First-principles data

PBE run on MnPtAs [F-43m], spins alternating (111) planes finished: calculated band gap = 0.00 eV
PBE run on rhombohedral Mg3GaAlO6 [R3m, No. 160] finished: calculated band gap = 2.91 eV
PBE+D3(BJ) run on rhombohedral Ca2MgZn3O6 [R3, No. 146], (0001) biaxial strain, ε = -2% finished: calculated band gap = 1.74 eV
PBEsol0 run on orthorhombic GeSiO4 [Cmmm, No. 65] finished: calculated band gap = 5.69 eV
PBE+D4 run on 4H-ZnS, (10-10) biaxial strain, ε = +0.8% finished: calculated band gap = 2.18 eV [expt.: unstrained ZnS (4H, P63mc): band gap 3.85 eV]
PBE0@PBE run on tetragonal KMgBi [P4/nmm, No. 129] finished: calculated band gap = 1.64 eV [expt.: band gap 0.02 eV (single crystal, 5.2 K, scanning tunnelling spectroscopy)]
PBEsol run on sulvanite Cu3NbS4 finished: calculated band gap = 1.65 eV
GW (G₀W₀@PBE) run on zinc-blende BeS, +0.75% uniaxial deformation along [001] finished: calculated band gap = 4.55 eV [expt.: unstrained BeS (F-43m): band gap 5.5 eV]
HSE06@PBE run on monoclinic Ga4PAs3 [Pm, No. 6] finished: calculated band gap = 1.50 eV [expt.: Ga4PAs3 (alloy, F-43m): band gap 1.72 eV (film, photoluminescence)]
PBEsol run on orthorhombic SnSi3Ge4 [Amm2, No. 38], (001) biaxial strain, ε = -2% finished: calculated band gap = 0.00 eV
PBEsol+D3 run on trigonal Al2B4N5P [P3m1, No. 156], at 3 GPa finished: calculated band gap = 0.00 eV
PBEsol run on monoclinic EuGaO3 [C2/m, No. 12], -0.8% uniaxial deformation along [100] finished: calculated band gap = 0.00 eV